{"formula": "Sn13C", "sg": "I-4m2", "case": "at 1 GPa", "xc": "DFT (r2SCAN)", "electronic DOS in a window of about ±0.4 eV centered on the Fermi energy [states/eV per atom]": 0.177}
{"formula": "L12 FePd3", "sg": "Pm-3m", "case": "under 7.5 GPa pressure", "xc": "hybrid DFT (HSE06)", "cell volume per atom [Å³ per atom]": 14.0}
{"formula": "RbNaZnTe2", "sg": "C2/c", "xc": "DFT (PBEsol)", "electron effective mass m* [mₑ]": 0.19}
{"formula": "Cs2Rb2AuBr2Cl", "sg": "P2/m", "xc": "DFT (r2SCAN)", "remark": "doubtful", "harmonic mean of the directional hole effective masses [mₑ]": 1.946}
{"formula": "TaPd2Au", "sg": "I4/mmm", "xc": "DFT (r2SCAN)", "bulk modulus [GPa]": 222}
{"formula": "Cs2AgRhF6", "sg": "Fm-3m", "xc": "PBEsol+DMFT", "largest persistent d-electron local moment in the paramagnet [μ_B]": 0.037, "maximum short-time (τ = 0) d-shell moment [μ_B]": 0.807}
{"formula": "TaLi5Zn4", "sg": "P4/mmm", "xc": "MACE-MPA-0 (machine-learned potential)", "lowest q = 0 optical phonon frequency ν_opt (minus sign if imaginary) [cm^-1]": 33.41}
{"formula": "BaZnPb6", "sg": "P4/mmm", "xc": "DFT (LDA)", "electronic DOS in a window of about ±0.2 eV centered on the Fermi energy [states/eV per atom]": 0.416}
{"formula": "Pb2Cd2SSe3", "sg": "Cm", "xc": "MACE-MPA-0 (machine-learned potential)", "isotropic shear modulus μ (Hill approximation) [GPa]": 18.56, "Hill Young's modulus E_H [GPa]": 49.40, "ν_VRH": 0.331, "longitudinal wave speed c_L in a polycrystal [km/s]": 3.180, "shear sound speed (polycrystalline) [km/s]": 1.598, "Debye temperature from elastic constants [K]": 180.2}
{"formula": "WC-type ZrTe", "case": "uniaxial strain ∥ [1-100]: +1.5%", "xc": "hybrid DFT (HSE06)", "calculated energy gap [eV]": 0.00}
{"formula": "MgZnS2", "sg": "P-4m2", "case": "-0.75% biaxial strain in the (001) plane", "xc": "DFT (PBEsol)", "unit cell dimension a [Å]": 3.853, "c [Å]": 5.585, "crystal density [g/cm3]": 3.081, "avg. NN distance r_NN [Å]": 2.357, "minimum distance from Zn to its nearest neighbors [Å]": 2.334, "distance from zinc to the furthest atom in its first coordination sphere [Å]": 2.334}
{"formula": "CuAlS2", "sg": "P42/m", "xc": "DD-r2SCANH", "calculated energy gap [eV]": 5.21, "observed": "CuAlS2 (chalcopyrite, I-42d): band gap 3.5 eV (298 K)"}
{"formula": "In4GaAs3Sb2", "sg": "Imm2", "case": "(010) plane strained biaxially by +2.25%", "xc": "DFT (r2SCAN)", "electronic DOS in a window of about ±0.2 eV centered on the Fermi energy [states/eV per atom]": 0.524, "E_strain [meV per atom]": 10.01, "average in-plane stress (tensile positive) [GPa]": 2.615}
{"formula": "Li2AuTaSe2S2", "sg": "Fmm2", "case": "at the lattice parameters of Li2AgTaSe2S2", "xc": "DFT (LDA)", "harmonic mean of the directional hole effective masses [mₑ]": 0.943}
{"formula": "Sc2Al3P3S3", "sg": "Pmm2", "xc": "PET-OMat-S (machine-learned potential)", "cell volume per atom [Å³ per atom]": 24.3}
{"formula": "ordered MgS0.2Te0.8", "sg": "Imm2", "xc": "PET-OMat-S+D3(BJ) (machine-learned potential)", "bulk modulus [GPa]": 40}
{"formula": "Ta3Nb2Fe", "sg": "Cmmm", "case": "(001)-layered antiferromagnetic order", "xc": "DFT (PBEsol)", "cell volume per atom [Å³ per atom]": 16.3}
{"formula": "Mo3Al2C", "sg": "P4132", "case": "(110) plane strained biaxially by -1.5%", "xc": "DFT (r2SCAN)", "calculated energy gap [eV]": 0.00, "observed": "unstrained Mo3Al2C (P4132): band gap 0 eV (a metal, no gap)"}
{"formula": "Zr8V3CrIr4", "sg": "Pm-3m", "xc": "DFT (r2SCAN)", "crystal density [g/cm3]": 9.877, "avg. NN distance r_NN [Å]": 2.831, "unit cell dimension a [Å]": 6.591, "⟨d_NN⟩ (Zr site, 8-fold coordination) [Å]": 2.854}
{"formula": "RuPtAgAl", "sg": "F-43m", "xc": "PBEsol+SOC", "net magnetization [Bohr magnetons per atom]": 0.14}
{"formula": "Au2Ge", "sg": "Fm-3m", "xc": "RPA@r2SCAN", "formation enthalpy [eV per atom]": 0.22}
{"formula": "C4H12I4N2", "sg": "P-1", "case": "under 1.5 GPa pressure", "xc": "hybrid DFT (HSE06)", "unit cell dimension a [Å]": 6.456, "cell length b [Å]": 7.349, "c [Å]": 8.002, "crystal density [g/cm3]": 3.255, "avg. NN distance r_NN [Å]": 1.362, "minimum distance from C to its nearest neighbors [Å]": 1.086, "observed": "C4H12I4N2 (P-1): a = 6.515, b = 7.495, c = 8.13 Å (single crystal, 295 K, single-crystal X-ray diffraction, on the paper's own axes)"}
{"formula": "MnBi2O6", "sg": "P-31m", "xc": "WC", "remark": "not the ground state", "electronic DOS in a window of about ±0.2 eV centered on the Fermi energy [states/eV per atom]": 0.365, "spin polarisation near the Fermi level [%]": 3.15, "maximum spin magnetic moment on a single atom [μ_B]": 2.510}
{"formula": "CdTe", "sg": "R-3m", "xc": "PBEsol+D3", "cell volume per atom [Å³ per atom]": 29.9, "observed": "CdTe (F-43m): volume 34.01 Å³/atom (diffraction)"}